Computed values

Formula & Symmetry & System & expt. & Method & Remark & Result \\
\hline
LiPdGa2 & Fm-3m & - & volume = 13.87 Å³/atom (diffraction) & MACE-MPA-0 (machine-learned potential) & - & volume 14.8 Å³/atom \\
GeSiO4 & Cmmm & neutral silicon antisite on the germanium site (Si_Ge), 24-atom host supercell & - & DFT-PBE & - & mean outward shift of the defect site's first shell of neighbours -0.069 Å; largest shift of a host atom 0.088 Å \\
corundum-type In2O3 & R-3c & (0001) surface, 4.9 Å film & In2O3 (Ia-3): electron affinity = 4.45 eV & DFT-PBEsol & - & electron affinity 4.41 eV \\
ZrTe2 & P-3m1 & - & formation enthalpy = -294.1 kJ/mol (powder, 298.15 K, fluorine combustion calorimetry) & MACE-MPA-0 (machine-learned potential) & doubtful: it includes the strain energy of another functional's geometry & energy of formation -0.87 eV/atom \\
CoAlO3 (0001) surface & R-3 & 8.6 Å thick film & - & SCAN & - & theoretical smallest direct gap 2.519 eV \\
Ga2CO & R3m & (11-20) surface, 8.2 Å film & - & DFT-PBEsol & - & surface energy 1.28 J/m2 \\
BSbO4 (100) surface & I-4 & 4.8 Å thick film & - & rSCAN & - & ionization energy 6.62 eV \\
InSb (110) surface & - & 9.3 Å thick film & bulk InSb (ZnS type, F-43m): band gap = 0.17 eV (298 K) & DFT-PBEsol & - & theoretical smallest direct gap 0.761 eV \\
TaMo4 (010) surface & Fmmm & 8.9 Å thick film & - & DFT (LDA) & - & surface energy 3.12 J/m2 \\
TiCu2Al & P4mm & (110) surface, 8.3 Å film & - & PET-OMAD-S (machine-learned potential) & - & surface energy 1.69 J/m2 \\
HfWO4 (010) surface & Cmmm & 3.5 Å thick film & - & MACE-MPA-0 (machine-learned potential) & - & surface energy 1.38 J/m2 \\
LiAlO2 & P41212 & (001) surface, 14.1 Å film & - & DFT (LDA) & - & ionization energy 6.65 eV \\
WGeSi (110) surface & I4mm & 4.6 Å thick film & - & DFT-PBEsol & - & mean distance to the nearest neighbour 2.533 Å; distance between the film's outermost nuclei 2.905 Å; shortest distance between two atoms 2.485 Å \\
GaSb (110) surface & - & 4.3 Å thick film & electron affinity = 4.06 eV (single crystal, (110) face, photoelectric threshold minus gap) & PBE0@PBE & - & electron affinity 3.27 eV \\
NbP & I41md & tungsten replacing niobium (W_Nb), substituted fraction x = 1/18 & - & DFT (LDA) & - & lattice constant a 3.291 Å; lattice constant c 11.22 Å; mean distance from the doped site to its 6 nearest neighbours 2.477 Å; change in volume per atom -0.545 % \\
InGa2AlSb4 & Pm & lead replacing indium (Pb_In), substituted fraction x = 1/4 & - & HSE06+D3(BJ) & doubtful & net spin moment of the cell 1 μB \\